According to RPBE, β-silicon nitride has a theoretical E_gap of 4.39 eV. Measurements on Si3N4 (amorphous) find a band gap of 5.0 eV (approximate value). At the r2SCAN level, trigonal LiNaS2 (P3m1) shows a harmonic mean of the directional hole effective masses of 1.517 m0. At the SevenNet-l3i5 (machine-learned potential) level, orthorhombic CoCuNi (Imm2) shows a softest optical mode frequency at q = 0 (negative if unstable) of 162.7 cm⁻¹. According to r2SCAN, PtS (P42/mmc) has a theoretical E_gap of 0.84 eV. As measured, PtS (P42/mmc) has an optical gap of 0.8 eV (tetragonal, B17, polycrystal). At the WC level, tetragonal Co3Fe4Ni (P4/mmm) shows a net magnetization of 2.12 μ_B/atom. According to PBEsol, rhombohedral Ga3P5Sb2 (R3m) has a mean density of states in a window of roughly ±0.2 eV centred on EF of 0.277 states/eV per atom. At the SevenNet-l3i5 (machine-learned potential) level, tetragonal O6RuSr2Zr (P4/mmm) shows a polycrystalline shear modulus in the Voigt-Reuss-Hill approximation of 76.54 GPa, an E_Hill of 199.1 GPa, an elastic modulus C11 of 270.7 GPa, an elastic modulus C12 of 153.2 GPa, an elastic modulus C13 of 90.59 GPa and an elastic modulus C33 of 291.5 GPa. According to revPBE, Sn7Si5 (P3m1) (-3% biaxial strain in the (0001) plane) has a theoretical E_gap of 0.00 eV. At the r2SCAN+rVV10 level, monoclinic BiMnS3 (C2/m) (under biaxial strain of +1.5% in the (010) plane) shows a net magnetization of 0.00 μ_B/atom. At the r2SCAN level, Si2C3 (I-4m2) shows an electron band mass of 0.36 m0. According to LDA, orthorhombic selenium (Pbam) (P = 1 GPa) (remark: doubtful: it includes the strain energy of another functional's geometry) has an enthalpy with the C2/m phase taken as zero of 37.57 meV atom⁻¹. At the rev-vdW-DF2 level, monoclinic Al2InN6Sc3 (C2) (-3% uniaxial deformation along [001]) shows a harmonic mean of the directional hole effective masses of 0.517 m0. According to SCAN, rhombohedral CoCuMn2Sb2 (R3m) (remark: doubtful: it includes the strain energy of another functional's geometry) has an E_form of -0.19 eV/atom. At the SevenNet-0+D3(BJ) (machine-learned potential) level, InGaSSe (P-6m2) (-3% uniaxial strain along [0001]) shows a strain energy per atom of 2.599 meV atom⁻¹ and an axial stress under uniaxial loading (tensile positive) of -1.159 GPa. At the PBEsol level, hexagonal zirconium nitride (P6_3/mmc) (remark: doubtful) shows an average vF of 4.636 10⁵ m/s. At the PET-MAD-S 1.6 (machine-learned potential) level, trigonal HfN2Zr (P3m1) shows a bulk modulus K of 225 GPa. According to MS2, a two-dimensional structure of Bi3SbTe6 (biaxial in-plane strain ε = +3.2%) has a strain energy per atom of 13.83 meV atom⁻¹ and a mean normal membrane stress (tension positive) of 2.074 N/m. At the PBEsol level, trigonal lithium niobate (under biaxial strain of +2.4% in the (10-10) plane) (remark: doubtful) shows an electron band mass of 1.05 m0. According to BLYP, PbZnSSe (R3m) has a softest optical mode frequency at q = 0 (negative if unstable) of 37.41 cm⁻¹. At the PBEsol level, a two-dimensional structure of NbS2Se2W shows a unit cell dimension a of 3.293 Å, a lattice constant b of 5.715 Å, a nearest-neighbor distance averaged over all atoms of 2.451 Å, a height difference Δz between the highest and lowest atoms of 3.247 Å, a shortest center-to-vertex distance in the W coordination polyhedron of 2.396 Å and a distance from W to its farthest first-shell neighbor of 2.540 Å. At the r2SCAN level, monoclinic AsIn4PSb2 (Pm) shows a theoretical E_gap of 0.00 eV. According to MACE-MPA-0 (machine-learned potential), hexagonal zinc telluride (P6_422) (under biaxial strain of +2.25% in the (0001) plane) has a mean atomic volume of 27.2 Å^3/atom. Experiment gives unstrained ZnTe (F-43m) a volume of 28.22 Å³/atom (diffraction). At the PBEsol level, HfTiN2 (P4/mmm) (on the lattice of HfZrN2) shows a ΘD (elastic) of 564.8 K. According to r2SCAN, hexagonal Br6CeLa (P-6) has a net magnetization of 0.12 μ_B/atom. According to HSE06, Sn3PbSeS3 (Pm-3m) (remark: doubtful: it includes the strain energy of another functional's geometry) has an energy difference ΔE with respect to the P4/mmm ordered configuration of -7.707 meV atom⁻¹. At the PBE level, monoclinic AlAs2Ga (Cm) (ordered variant in Cm) shows a mean atomic volume of 23.6 Å^3/atom. At the LDA level, tetragonal Al2BiO6Sc (I-42m) (P = 2.5 GPa) shows a unit cell dimension a of 5.118 Å, a c-axis lattice parameter of 7.381 Å, a mass per unit volume of 6.939 g/cc, a nearest-neighbor distance averaged over all atoms of 1.945 Å, a shortest center-to-vertex distance in the O coordination polyhedron of 1.845 Å and a distance from O to its farthest first-shell neighbor of 1.879 Å. According to PBEsol, hexagonal AlGaLa2Ni8 (P-6m2) (applied [1-100]–[0001] shear of +4.5%) has a theoretical E_gap of 0.00 eV. At the PBE level, rhombohedral Hf3N7Ti4 (R-3m) (P = 4 GPa) shows a mean atomic volume of 10.4 Å^3/atom. At the SevenNet-0 (machine-learned potential) level, trigonal NaNbO2 (P-3m1) shows an E_form of -1.68 eV/atom. At the LDA level, rhombohedral AgAu2Sn3 (R-3c) (remark: doubtful: it includes the strain energy of another functional's geometry) shows an E_form of -0.16 eV/atom. According to r2SCAN, rhombohedral FeNi2Pd (R3m) (-1% uniaxial deformation along [0001]) has a mean atomic volume of 12.2 Å^3/atom.